Formula & Space group & System & Theory & Remark & Result & expt. \\
\hline
Ge₂Si₂C & Imm2 & - & hybrid DFT (HSE06) & doubtful: it includes the strain energy of another functional's geometry & enthalpy of formation 0.42 eV atom⁻¹ & - \\
LiAg₃ZrSe₄ & P-43m & - & DFT (r2SCAN) & - & enthalpy of formation -0.81 eV atom⁻¹ & - \\
HfNi₆Ge₆ & P6/mmm & (10-11)-oriented surface, 7.6 Å thick & hybrid DFT (HSE06) & - & electronic density of states near the Fermi level (within about 0.2 eV) 0.457 states/eV per atom & - \\
Y₄Ga₂SnGe₃ & Cm & - & HSEsol & - & calculated VBM–CBM gap 0.00 eV & - \\
Y₄ScAg₅ & P4/mmm & (110)-oriented surface, 9.9 Å thick & PET-OMAD-S (machine-learned potential) & - & surface energy 0.98 J m-2 & - \\
Ba₂CaBiO₆ & R-3 & (11-20)-oriented surface, 9.2 Å thick & HISS & - & calculated VBM–CBM gap 0.00 eV & - \\
CaSn2Sb & P4/mmm & neutral O interstitial, 32-atom cell & DFT (PBEsol) & - & electronic density of states near the Fermi level (within about 0.4 eV) 0.470 states/eV per atom & - \\
zircon-type YVO₄ & - & - & DSH+SOC & - & calculated widest DOS gap near the Fermi level EF 6.171 eV; calculated HOMO-LUMO energy gap ΔEHL 6.171 eV & band gap = 3.8 eV (zircon, single crystal, optical absorption and reflectance) \\
NiAgCu2Al6 & Cm & neutral Al vacancy (site 4 of 6), 30-atom cell & HSE03 & - & electronic density of states near the Fermi level (within about 0.4 eV) 0.193 states/eV per atom & - \\
Ga₃AlN₃P & P3m1 & - & DFT (PBEsol) & - & electronic density of states near the Fermi level (within about 0.4 eV) 0.071 states/eV per atom & - \\
CdZrF6 & Fm-3m & (001) surface, 8.4 Å film & r2SCAN+rVV10 & - & CBM depth below vacuum 3.93 eV & - \\
GaAl₄N₅ & I4/m & - & DFT (PBEsol) & - & c33 429.9 GPa; c44 287.7 GPa; Poisson's ratio (Voigt–Reuss–Hill average) 0.182; longitudinal wave speed cL in a polycrystal 10.51 km s⁻¹; polycrystalline transverse sound velocity 6.551 km s⁻¹; θD from elastic constants 1053 K & - \\
PtPd₂Ni₄ & R3m & - & MACE-MPA-0 (machine-learned potential) & - & c44 76.05 GPa; Poisson's ratio (Voigt–Reuss–Hill average) 0.318; longitudinal wave speed cL in a polycrystal 5.125 km s⁻¹; polycrystalline transverse sound velocity 2.647 km s⁻¹; θD from elastic constants 373.8 K & - \\
Ga₂PSb & I-42d & (110)-oriented surface, 16.3 Å thick & PET-OMat-S (machine-learned potential) & - & surface energy 0.54 J m-2 & - \\
GaAl2As3 & Cmc21 & - & DFT-LDA & - & directional harmonic mean hole mass ⟨1/mh*⟩⁻¹ 0.216 mₑ & - \\
La₂Ir₃RhGe₄ & P-4m2 & neutral antisite rhodium on the germanium sublattice (RhGe) (site 1 of 3), relative to the pure elements, supercell of 30 atoms & hybrid DFT (HSE06) & doubtful: it includes the strain energy of another functional's geometry & formation enthalpy 1.20 eV & - \\
Ge₅SiC₂ & Pm & - & DFT (r2SCAN) & - & enthalpy of formation 0.53 eV atom⁻¹ & - \\
wolframite-type ScTaO₄ & - & (110)-oriented surface, 3.7 Å thick & DFT-LDA & - & CBM depth below vacuum 3.44 eV & - \\
BeCd₃Te₄ & I-42m & (100)-oriented surface, 15.7 Å thick & DFT (r2SCAN) & - & CBM depth below vacuum 4.63 eV & - \\
HfZrCS & R3m & neutral vacancy on the carbon sublattice (VC), 28 atoms per supercell & DFT (r2SCAN) & - & electronic density of states near the Fermi level (within about 0.4 eV) 0.316 states/eV per atom & - \\
InN & F-43m & chlorine atom occupying a nitrogen lattice site (ClN), on 1 of 16 sublattice sites & r2SCAN+D3(BJ)-ATM & doubtful & energy of substitution 0.58 eV & - \\
TaPt2Se3Te3 & Cm & (010) surface, 7.7 Å film & SOGGA & doubtful: it includes the strain energy of another functional's geometry & surface energy 0.59 J m-2 & - \\
Zn₂SSe & I-42d & - & TM & - & enthalpy of formation -0.69 eV atom⁻¹ & - \\
RbIF & - & (101) film, about 8 Å thick (on the ordered crystal's own axes), with Cs for the outermost Rb & DFT (PBEsol) & - & CBM depth below vacuum 2.37 eV & - \\
BaV2P4O14 & P-1 & Cd substituting for V, 1 in 4 & hybrid DFT (HSE06) & doubtful & calculated widest DOS gap near the Fermi level EF 2.141 eV & - \\
Cd₂SnSiAs₄ & I-4 & - & DFT (PBEsol) & - & lowest optical-branch frequency at the BZ center (negative for an imaginary mode) 42.37 cm^-1 & - \\
Si₅C₇ & Pm & neutral vacancy on the carbon sublattice (VC) (site 5 of 7), 24 atoms per supercell & GFN1-xTB (tight binding) & - & calculated HOMO-LUMO energy gap ΔEHL 0.000 eV & - \\
Y₈C₃N & R-3m & - & DFT (PBEsol) & - & electronic density of states near the Fermi level (within about 0.4 eV) 0.813 states/eV per atom & - \\
K₃NaAu₂Bi₂ & Pm & silver atom occupying a gold lattice site (AgAu), on 1 of 8 sublattice sites & hybrid DFT (HSE06) & - & calculated widest DOS gap near the Fermi level EF 1.053 eV; calculated HOMO-LUMO energy gap ΔEHL 1.053 eV & - \\
ScPtAgIn & F-43m & - & PET-MAD-S 1.6 (machine-learned potential) & - & Hill shear modulus 32.50 GPa; VRH Young's modulus 89.38 GPa; c11 135.4 GPa; c12 111.0 GPa; c44 61.17 GPa; Poisson's ratio (Voigt–Reuss–Hill average) 0.375 & - \\
ZrAgAl & Cmcm & (001)-oriented surface, 10.8 Å thick & HISS & - & electronic density of states near the Fermi level (within about 0.2 eV) 0.392 states/eV per atom & - \\
InGaMgO₄ & R3m & neutral interstitial hydrogen atom (Hᵢ), relative to the pure elements, supercell of 28 atoms & PET-OMat-S (machine-learned potential) & - & formation enthalpy 1.26 eV & - \\